Computed values

At the DFT (LDA) level, orthorhombic BaTa2O6 (Pbam, No. 55) (remark: doubtful: it includes the strain energy of another functional's geometry) shows a ΔE_f of -3.36 eV per atom.
According to DFT-PBEsol, a (11-20)-oriented surface of rhombohedral Sn2GeSi (R3m, No. 160) (film thickness: 8.6 Å, termination: H) has a calculated min. direct gap of 1.067 eV.
According to DFT-PBEsol, Zn substituting for Al in In3AlP4 (R3m) (1 in 4) has a lattice parameter a of 4.066 Å, a c lattice constant of 40.10 Å, a mean dopant–neighbour distance over the 4 closest atoms of 2.406 Å and a ΔV/V (per-atom volumes) of -0.409 %.
According to DFT-r2SCAN, an As atom occupying a C lattice site (As(C)) (site 3 of 8) in 24R-SiC (12.5% As-doped) has a calculated energy gap between occupied and unoccupied states of 0.000 eV.
At the PBE+D3(BJ) level, an As atom occupying a S lattice site (As(S)) (next to 3 Ta) in trigonal TaMoS2Se2 (P3m1, No. 156) (1 in every 8 substituted) shows a substitutional energy of 2.31 eV.
According to DFT (LDA), cubic Pd3Ga7 (Im-3m, No. 229) has a DOS within ~0.4 eV of E_F of 0.251 states/eV per atom.
According to DFT-PBE, monoclinic InAlO3 (Cc, No. 9) has an arithmetic mean of the Voigt and Reuss shear moduli of 39.57 GPa, a Hill Young's modulus E_H of 103.1 GPa, a Poisson's ratio (Hill) of 0.303, a speed of sound (longitudinal, polycrystalline) of 5.850 km/s and a v_t (polycrystal) of 3.110 km/s.
According to AM05, a neutral Al-site vacancy (V(Al)) (next to 3 As and 1 P) in trigonal Al3PAs2 (P3m1, No. 156) (relative to the pure elements, supercell of 24 atoms) (remark: doubtful: it includes the strain energy of another functional's geometry) has a formation energy E_f of 3.95 eV.
According to DFT-PBEsol, a W atom occupying a Nb lattice site (W(Nb)) in rhombohedral KNbO3 (R3m, No. 160) (25% W-doped) (remark: doubtful) has a net magnetic moment of the simulation cell (spin only) of 0.170 μ_B and a maximum spin magnetic moment on a single atom of 0.041 μ_B.
According to PBE0, orthorhombic MnSiN2 (Pna21, No. 33) has a calculated largest energy gap near the Fermi level of 4.615 eV, a calculated energy gap between occupied and unoccupied states of 4.615 eV and a maximum spin magnetic moment on a single atom of 3.982 μ_B. When it is measured, the band gap is 3.5 eV (powder, diffuse reflectance).
According to RPBE, a (10-10)-oriented surface of trigonal HfTa2O6 (P-3m1, No. 164) (6.3 Å thick film) (remark: doubtful: the gap is so narrow that the bands may be crossed or inverted) has a calculated band gap of 0.03 eV.
According to PET-OMAD-S (machine-learned potential), a neutral Nb-site vacancy (V(Nb)) (site 2 of 3) in orthorhombic TaNb3N4 (Pmm2, No. 25) (relative to the pure elements, supercell of 32 atoms) has a formation energy E_f of 1.50 eV.